Calculated properties

| Compound | Space group | Case | Method | Remark | Result | experiment |
|---|---|---|---|---|---|---|
| thenardite (Na2O4S) | Fddd | +3% uniaxial strain along [100] | LDA | - | lattice constant a 5.935 Å; lattice constant b 9.468 Å; lattice constant c 12.01 Å; density 2.797 g/cm³; mean distance to the nearest neighbour 1.709 Å; shortest distance from Na to its first shell of neighbours 2.269 Å | Na2O4S (oF56, Fddd): a = 5.86 Å (on the paper's own axes); unstrained Na2O4S (Fddd): density 2.66 g/cm³ (298 K) |
| Ag3Au2InSn2 | Pm | -2.4% uniaxial strain along [001] | WC | - | computed band gap 0.0 eV | - |
| NiTiZn2 | Fm-3m | - | PBEsol | - | lattice constant a 5.921 Å; density 7.592 g/cm³; mean distance to the nearest neighbour 2.564 Å | - |
| Ga4S2SeTe | Amm2 | - | r2SCAN | - | energy relative to the Fmm2 order -4.702 meV/atom | - |
| Ge2PbSi | P3m1 | -1.6% biaxial strain in the (0001) plane | PBE | - | lattice constant a 4.152 Å; lattice constant c 21.45 Å; density 5.920 g/cm³; mean distance to the nearest neighbour 2.544 Å; shortest distance from Ge to its first shell of neighbours 2.414 Å; longest distance from Ge to its first shell of neighbours 2.796 Å | - |
| Ge3N8Si3 | Pm | +1.6% biaxial strain in the (001) plane | r2SCAN | - | volume 12 Å³/atom | - |
| Pt3SSe7Ti | Pm | - | PBE+D3(BJ) | doubtful: it relaxed to a cell whose proportions differ from the given one's by over 8% | volume 20 Å³/atom | - |
| GeHf2Si3V2 | Pm | +1.6% biaxial strain in the (001) plane | r2SCAN | - | volume 16 Å³/atom | - |
| CuAl | Pm-3m | on the lattice of NiAl | MACE-MPA-0 (machine-learned potential) | - | bulk modulus 189 GPa | - |
| K3BaSe2Br | P4/mmm | - | PBEsol | doubtful | hole mass (harmonic mean over directions) 0.523 m_e | - |
| Ag2S | Cmcm | +2.4% biaxial strain in the (100) plane | PBE | - | computed smallest direct gap 1.004 eV | unstrained Ag2S (P21/c): band gap 1.1 eV (approximate value) |
| In4GaAlN6 | P3m1 | - | r2SCAN | - | elastic constant C33 289.2 GPa; elastic constant C44 56.00 GPa; Poisson's ratio (Hill average) 0.313; Vickers hardness (empirical estimate) 10.01 GPa; longitudinal speed of sound in a polycrystal 6.206 km/s; transverse speed of sound in a polycrystal 3.237 km/s | - |
| MnFeCoNi9 | P4mm | - | PBEsol | - | volume 11 Å³/atom | - |
| AlAs2Ga | P3m1 | - | HSE06 | - | computed band gap 1.4 eV | - |
| IrZr2 | I4/mcm | -0.5% biaxial strain in the (001) plane | r2SCAN | - | strain normal to the (001) plane 0.372 % | - |
| Mn3NPd | P-4m2 | on the lattice of Mn3AgN | r2SCAN | - | density of states within about 0.4 eV of the Fermi level 0.409 states/eV per atom; largest spin moment on one atom 3.739 μB | - |
| As2O6Sr | P-31m | - | PET-OMat-S (machine-learned potential) | - | elastic constant C44 39.84 GPa; Poisson's ratio (Hill average) 0.282; longitudinal speed of sound in a polycrystal 6.234 km/s; transverse speed of sound in a polycrystal 3.434 km/s; elastic Debye temperature 484.8 K | - |
| Pd2ScSn2Ta | R3m | - | BLYP | - | computed band gap 0.5 eV | - |
| O2Sc2Se | I4/mmm | at 10 GPa | rev-vdW-DF2 | - | electron effective mass 3.64 m_e | - |
| CoNi3Si4 | Pm | +3% uniaxial strain along [010] | PBE | - | density of states within about 0.2 eV of the Fermi level 0.295 states/eV per atom | - |
| rock-salt LiCl | Fm-3m | +2% biaxial strain in the (111) plane | PBEsol | - | mean electronic relative permittivity 3.043; long-wavelength refractive index (mean over directions) 1.744; birefringence (extraordinary less ordinary index) -0.003; lowest optical phonon at the zone centre (negative if imaginary) 185.6 cm⁻¹ | unstrained LiCl (Fm-3m): electronic permittivity 2.7 (table mostly at 300 K), refractive index 1.662 (at 589.3 nm, immersion method) |
| DyMn2Si2 | I4/mmm | - | PBEsol | - | volume 15 Å³/atom | - |
| O3SnSr | P4/mbm | - | r2SCAN | doubtful: it includes the strain energy of another functional's geometry | energy relative to the Pm-3m structure -19.99 meV/atom | - |
| zincite (OZn) | - | -1.5% uniaxial strain along [11-20] | Tersoff (force field) | - | lowest optical phonon at the zone centre (negative if imaginary) 92.37 cm⁻¹ | - |
| O6SnSr2Ti | P4/mmm | - | PBEsol | doubtful | electron effective mass 0.64 m_e | - |
| BrK | F-43m | - | PBEsol | - | volume 48 Å³/atom | BrK (Fm-3m): volume 35.94 Å³/atom (diffraction) |
| zinc-blende HgS | - | on the lattice of CdS | HSE06 | - | computed smallest direct gap 0.302 eV | HgS (F-43m): optical gap 0.54 eV (film, absorption edge from transmission and reflection) |
| HfN4Nb2W | Pmm2 | +1.5% biaxial strain in the (001) plane, other dimensions held | PBEsol | - | density of states within about 0.2 eV of the Fermi level 0.208 states/eV per atom; energy relative to the unstrained cell 11.07 meV/atom; mean in-plane stress, positive in tension 11.21 GPa | - |
| AgNi | Pm-3m | - | revPBE | - | magnetic moment 0.1 μB/atom | - |
| Pb2SeTe | Pmn21 | - | LDA | - | electron effective mass 0.13 m_e | - |
| CsLiMn3O6 | C2 | - | PBEsol | doubtful | electron effective mass 2.68 m_e | - |
| Cu2O2Pb | C2/c | -0.75% biaxial strain in the (010) plane | LDA | - | volume 14 Å³/atom | unstrained Cu2O2Pb (C2/c): volume 15.08 Å³/atom (diffraction) |